Cd4ZnS4Te (11-20) surface (space group No. 160), 4.1 Å thick film by HISS+SOC → calculated band gap 3.44 eV
Ti2Co3NiAl10 (space group Amm2) by HSE → calculated band gap 0.00 eV
Mg5Ni (110) surface (space group No. 123), 4.4 Å thick film by HSE → calculated band gap 0.00 eV
Cd2SSe (010) surface (space group No. 59), 11.0 Å thick film by HISS → calculated band gap 1.21 eV
BaZnP (space group C2/m), (110) surface, 11.7 Å film by HSEsol+SOC → calculated band gap 0.58 eV
Ga6PSb2As3 (space group No. 1) by PBE0-1/3 → calculated band gap 2.25 eV
double perovskite Ca2ScSbO6 by r2SCAN-L → calculated band gap 4.19 eV
CaAuSb (space group No. 186) by HSE → calculated band gap 0.00 eV
AlB2 (space group No. 191) by vdW-DF3-opt2 → calculated band gap 0.00 eV
Cr2Mn, (0001)-oriented film, approximately 12 Å thick, {111} in cubic notation, with molybdenum replacing the outermost chromium by GGA-PBEsol → calculated band gap 0.00 eV
BaCu2Se2 (11-20) surface (space group No. 164), 8.3 Å thick film by HISS+SOC → calculated band gap 2.24 eV; vs expt.: bulk BaCu2Se2 (Pnma): band gap 1.63 eV (diffuse reflectance)
VPd3 (0001) surface (space group No. 194), 4.4 Å thick film by MVS → calculated band gap 0.00 eV
TaNbCo4Al2 (space group No. 123) by LAK → calculated band gap 0.00 eV
BaIr2BAs (space group No. 107) by HSE → calculated band gap 0.00 eV
MgHg4SeTe4 (010) surface (space group No. 44), 6.8 Å thick film by HSE → calculated band gap 1.20 eV
Ti3Sn2N5 (space group C2/m), (100) surface, 10.0 Å film by GGA-PBEsol → calculated band gap 0.00 eV